Q: What does PET-OMAD-S+D3(BJ) (machine-learned potential) give for TeO₂ in No. 5 ((100)-plane biaxial strain: +1.5%) (remark: doubtful: it relaxed to a cell whose proportions differ from the given one's by over 8%)?
A: The V/N is 14.5 Å3/atom.
Measurements on unstrained TeO2 (P41212) find a volume of 14.66 Å³/atom (diffraction).

Task: estimate the LDA result for KBaAs in No. 194 (remark: doubtful: the gap is so narrow that the bands may be inverted).
Answer: conduction-band effective mass 0.13 m_e

Q: What does r2SCAN give for Cd5STe4 in R3m?
A: The formation enthalpy is -0.59 eV atom⁻¹.

Q: What does HSE06 give for ordered Ge₀.₂₅Si₀.₇₅ in No. 59 ((001)-plane biaxial strain: +1.5%)?
A: The calculated Eg^dir is 1.081 eV.

Q: What does r2SCAN give for scheelite CaWO₄ ((001)-plane biaxial strain: -0.75%)?
A: The min. optical phonon freq. at Γ (imag. as negative) is 81.81 cm⁻¹, the one-third of the trace of the high-frequency dielectric tensor is 3.626, the directionally averaged long-wavelength refractive index is 1.904 and the birefringence Δn (ne − no) is 0.015.
In experiments on unstrained CaWO4 (I41/a), the electronic permittivity is 3.5 (single crystal, along c). In experiments on unstrained CaWO4 (scheelite, I41/a), the refractive index is 1.92 (at 589 nm, mean index) and the size of the birefringence is 0.017 (single crystal, natural gem mineral).

Q: What does r2SCAN give for layered hexagonal MgMoN₂ ((101̄0)-plane biaxial strain: +1.5%)?
A: The lattice parameter c is 10.68 Å, the ρ_calc is 6.234 g/cm3, the mean distance to the closest neighbouring atom is 2.126 Å, the shortest Mg–neighbor distance in the first coordination shell is 2.161 Å, the maximum first-shell bond length around magnesium is 2.182 Å and the εzz (z normal to the (101̄0) plane) is -0.638 %.
Experiment gives unstrained MgMoN2 (P63/mmc) c = 10.472 Å (powder XRD).

Task: estimate the mBEEF result for CoPt₃ in No. 12 (remark: doubtful: the run may have ended in a false, metastable or unconverged electronic or spin state).
Answer: DOS within ~0.2 eV of EF 0.955 states/eV per atom, ⟨vF⟩ 3.777 10⁵ m/s, spin polarisation near the Fermi level -22.72 % and largest local spin magnetic moment μ_spin 2.223 μ_B
In the lab, CoPt3 (L1_2 ordered, Pm-3m) shows an ordered moment of 1.64 μB (for Co, bulk, chemically ordered, polarized neutron scattering).

Task: estimate the HSE06 result for LiIn2SbTe2 in I-4m2 (+1.5% biaxial strain in the (110) plane, other dimensions held).
Answer: calculated VBM–CBM gap 1.02 eV

Q: What does HSE06 give for MnCo₂CuN in No. 123?
A: The formation enthalpy is -0.16 eV atom⁻¹.

Task: estimate the HSE06 result for MgCd₂Zn₄O₇ in No. 8 ((001)-plane biaxial strain: -1%).
Answer: calculated Eg^dir 2.454 eV, ΔE vs. the undeformed cell 1.646 meV per atom and mean in-plane stress (negative in compression) -2.497 GPa

Q: What does HSE06 give for RuRhP in F-43m?
A: The min. optical phonon freq. at Γ (imag. as negative) is 220.2 cm⁻¹.

Q: What does rVV10 give for 3R-ZnIn₂S₄ ((0001)-plane biaxial strain: +1.5%) (remark: without LO-TO splitting)?
A: The top zone-centre optical mode is 336 cm⁻¹.